As measured, K3SbS4 (Cmc21) has a volume of 29.12 Å³/atom (diffraction). Within LDA, K3SbS4 (space group Cmc2_1) is found to have a V/N of 26 Å^3/atom.
As measured, Ca4Al6WO16 (I-43m) has a volume of 14.85 Å³/atom (diffraction). Within PBE, sodalite-type Ca4Al6WO16 (space group I-43m) is found to have a V/N of 16 Å^3/atom.
When SrMgF4 (P21) is measured, the volume is 13.31 Å³/atom (298 K, diffraction). SrMgF4 (space group P2_1) was studied in PBEsol, where its V/N equals 13 Å^3/atom.
When ThOS (P4/nmm) is measured, the volume is 17.66 Å³/atom (diffraction). ThOS (space group P4/nmm) was studied in r²SCAN0, where its V/N equals 18 Å^3/atom.
As measured, LaS (Fm-3m) has a volume of 24.24 Å³/atom (diffraction). Within r²SCAN+D4, rock salt LaS is found to have a V/N of 25 Å^3/atom.
Experimentally, PdH (Fm-3m) has a volume of 8.52 Å³/atom (diffraction). Within HSE06+D3, PdH (space group Fm-3m) is found to have a V/N of 8 Å^3/atom.
When BaGa4Se7 (Pc) is measured, the volume is 26.01 Å³/atom (93 K, diffraction). BaGa4Se7 (space group Pc) was studied in revTPSS, where its V/N equals 27 Å^3/atom.
HgCdSBr (space group Cmmm) was studied in vdW-DF-cx, where its V/N equals 27 Å^3/atom.
Sc5Ge3 (space group P63/mcm) was studied in revPBE, where its V/N equals 21 Å^3/atom.
Experiment gives CsTa3O6(SeO3)2 (P-3m1) a volume of 15.47 Å³/atom (293 K, diffraction). Within r²SCAN+D4, CsTa3O6(SeO3)2 (space group P-3m1) is found to have a V/N of 16 Å^3/atom.
Within rVV10, InCl3 (space group C2/m) is found to have a V/N of 27 Å^3/atom.
In the lab, CaMoO4 (I41/a) shows a volume of 12.98 Å³/atom (diffraction). Within vdW-DF2, powellite (CaMoO4) is found to have a V/N of 14 Å^3/atom.
As measured, VAu2 (Cmcm) has a volume of 15.93 Å³/atom (diffraction). VAu2 (space group Cmcm) was studied in optB86b-vdW, where its V/N equals 16 Å^3/atom.
Measurements on CsLu7S11 (Cmce) find a volume of 25.13 Å³/atom (293 K, diffraction). CsLu7S11 (space group Cmce) was studied in B3LYP, where its V/N equals 27 Å^3/atom.
In the lab, YCu2 (Imma) shows a volume of 18.07 Å³/atom (diffraction). YCu2 (space group Imma) was studied in HSEsol, where its V/N equals 17 Å^3/atom.
In the lab, Tl4PbTe3 (I4/mcm) shows a volume of 31.96 Å³/atom (diffraction). Within HSE06, Tl4PbTe3 (space group I4/mcm) is found to have a V/N of 33 Å^3/atom.